First-principles data

NaCrSi2O6 in C2/c by optB88-vdW => spin moment of Cr 2.35 μB [measured: ordered moment 2.3 μB (for Cr)]